chalcopyrite MgSnP₂
functional: PBEsol
volume: 24.8 Å³ per atom

ordered In₀.₅Al₀.₅Sb [No. 160]
functional: MS1
volume: 32.4 Å³ per atom

NbMo₅Ir₂ [No. 115]
functional: PBEsol
volume: 15.3 Å³ per atom

Nb₂IrPd [No. 123]
functional: r2SCAN
volume: 16.0 Å³ per atom

Mg₂Cd₂STe₃ [No. 8], at 1.5 GPa
functional: HSE06
volume: 30.5 Å³ per atom

SrCa₂As₂ [No. 164], -1.2% biaxial strain in the (0001) plane
functional: PET-OMat-S (machine-learned potential)
volume: 30.8 Å³ per atom

PbZrO₃ [No. 74]
functional: HSE06
volume: 14.1 Å³ per atom
experiment: PbZrO3 (Pbam): volume 14.27 Å³/atom (100 K, diffraction)

InAl₂N₃ [No. 156], -2% uniaxial strain along [0001]
functional: PBEsol
volume: 11.9 Å³ per atom

SrSnPbTe₃ [No. 44]
functional: r2SCAN
volume: 35.2 Å³ per atom

VPd₂Zn [No. 123]
functional: LDA
volume: 13.3 Å³ per atom

AuCu₂Sn [No. 156]
functional: PBEsol
volume: 16.4 Å³ per atom

In₆GaAlP₈ [No. 160]
functional: r2SCAN
volume: 24.4 Å³ per atom

In₂Al₂P₃Sb [No. 160]
functional: PBEsol
volume: 24.9 Å³ per atom

Hf₂N₂Se [No. 194]
functional: r2SCAN
volume: 14.9 Å³ per atom

Ge₃S₂Se [No. 15]
functional: rev-vdW-DF2
volume: 21.3 Å³ per atom

Pb₄CGe₃ [No. 115], +3% biaxial strain in the (001) plane
functional: MACE-MPA-0 (machine-learned potential)
volume: 28.7 Å³ per atom

Cd2TaAlB8 [P6/mmm]
functional: HSE06
volume: 10.0 Å³ per atom

Cu₂CdCl₄ [No. 111]
functional: LDA
volume: 21.2 Å³ per atom

MgRhCuIn [No. 47]
functional: mBEEF
volume: 15.5 Å³ per atom

ZnAlPS [No. 160]
functional: PET-OMat-S (machine-learned potential)
volume: 20.5 Å³ per atom

ScRhCd4 [F-43m]
functional: mBEEF
volume: 19.3 Å³ per atom

Hg2InAlF4 [P1]
functional: PBEsol
remark: doubtful
volume: 22.8 Å³ per atom

LiZnP [F-43m], -1% biaxial strain in the (111) plane
functional: r2SCAN
volume: 15.2 Å³ per atom
experiment: unstrained LiZnP (F-43m): volume 16.08 Å³/atom (diffraction)

TiMoSSe₃ [No. 156]
functional: r²SCAN+D3(BJ)
volume: 20.5 Å³ per atom

NiSe₆Br₂ [No. 2]
functional: r²SCAN+rVV10
volume: 26.0 Å³ per atom

Ni₃Au₂Bi [No. 187]
functional: HISS
volume: 16.5 Å³ per atom

CrRu₂Ga [No. 225]
functional: r2SCAN
remark: doubtful
volume: 13.2 Å³ per atom

Cs₂SI₄ [No. 139]
functional: r2SCAN
volume: 52.1 Å³ per atom

InSb-IV [No. 63], +2.4% uniaxial strain along [001]
functional: r²SCAN-L
volume: 29.4 Å³ per atom
experiment: unstrained InSb (F-43m): volume 33.85 Å³/atom (diffraction)

SrRuIrO₆ [No. 149]
functional: optB88-vdW
volume: 13.9 Å³ per atom

CuPSe [No. 62]
functional: r2SCAN
volume: 19.3 Å³ per atom

MgZr₂Ga [No. 123]
functional: MS2
volume: 19.7 Å³ per atom